C2H12ClNNa2O8P2 (P21/m): theory against experiment

Volume. Calculations give 9.87 Å³/atom with r2SCAN+rVV10. In the lab it is 10.29 Å³/atom (298 K, diffraction).